DFT results

PBEsol run on IrLi (P6̄m2, no. 187) finished: calculated band gap = 0.00 eV
HSE06 run on AuSbO4 (Cmmm) finished: calculated band gap = 2.62 eV
r²SCAN run on Mo₆In₂Se₇ (R3, no. 146) finished: volume = 21.3 Å³/atom
r²SCAN run on ScOF (Imma, no. 74) finished: density = 3.17 g/cm³, energy above competing phases = 142 meV/atom, cohesive energy = 6.52 eV/atom
r²SCAN run on ZrLuCN (P4/mmm, no. 123) finished: density = 9.24 g/cm³, energy above competing phases = 51 meV/atom, cohesive energy = 7.09 eV/atom, states at Fermi level = 0.07 per eV per atom
PBEsol, from the optical spectrum run on SnCuMg (P4/nmm, no. 129), wavelength: 633, thickness: 10 finished: plasma energy of the free electrons = 6.13 eV
r²SCAN run on MgCa₄Si₂N₆ (C2/m, no. 12) (remark: without LO-TO splitting) finished: highest zone-center phonon frequency = 891 cm-1
r²SCAN run on ZnRu₂Zr (Fm3̄m, no. 225) finished: formation energy = -0.32 eV/atom
G0W0@HSE06 run on NiCaO₂ (Fd3̄m, no. 227), start: HSE06 finished: band gap by G0W0 from HSE06 = 5.59 eV, least direct gap within one spin by G0W0 from HSE06 = 5.90 eV, splitting of the conduction edge between the spins by G0W0 from HSE06 = 0.17 eV, splitting of the valence edge between the spins by G0W0 from HSE06 = 0.12 eV
r²SCAN+rVV10 run on CsSb₂I₅Cl₂ (Fmm2, no. 42) finished: formation energy = -0.80 eV/atom
r²SCAN+U+rVV10 run on VRbBr₃ (P6₃/mmc, no. 194) finished: volume = 29.6 Å³/atom; vs expt.: volume 29.85 Å³/atom (diffraction)
r²SCAN+rVV10 run on SrSn2Br2F4 (I4/mmm) finished: formation energy = -2.51 eV/atom